DFT results

Ge5Si (No. 44)
functional: DFT (r2SCAN)
remark: doubtful
conduction-band effective mass: 0.13 m0

Ba3TaTi2O9 (No. 123)
functional: DFT (LDA)
remark: doubtful
DOS near EF (about ±0.4 eV): 0.193 states/eV per atom

Ni5Au8Ag2 (No. 58)
functional: DFT (PBE)
net magnetic moment μ: 0.01 Bohr magnetons per atom

AgCoO2 (R-3m)
functional: DFT (LDA)
formation energy: -0.90 eV per atom

InGaSe2 (No. 164)
functional: r²SCAN+rVV10
remark: without LO-TO splitting
ω_max(Γ): 273 cm^-1

PtCoOSe (No. 160)
functional: DFT (PBEsol)
remark: doubtful
DOS near EF (about ±0.2 eV): 0.476 states/eV per atom

Pd3Ni3Sn2 (No. 25)
functional: DFT (PBE)
formation energy: -0.17 eV per atom

WSSe (No. 187)
functional: PET-MAD-S 1.6+D3(BJ) (machine-learned potential)
remark: without LO-TO splitting
ω_max(Γ): 426 cm^-1
experiment: WSSe (Janus 2H-type monolayer, P3m1): highest zone-centre phonon 423 cm⁻¹ (monolayer, 10 K, Raman)

NaSn2As2 (No. 166), (0001)-plane biaxial strain: -0.5%
functional: DFT (PBEsol)
perpendicular strain ε⊥ along the (0001) normal: 0.341 %

LaGd3O6 (No. 6)
functional: DFT (PBE)
formation energy: -3.40 eV per atom

Hf2ZrNbO8 (No. 25)
functional: PBE+U
calculated band gap: 0.00 eV

AgAuPb4 (No. 97)
functional: MACE-MPA-0 (machine-learned potential)
isotropic shear modulus μ (Hill approximation): 10.16 GPa
E_VRH: 28.39 GPa
elastic tensor component C11: 56.69 GPa
elastic tensor component C12: 42.25 GPa
elastic tensor component C13: 37.66 GPa
elastic tensor component C33: 62.63 GPa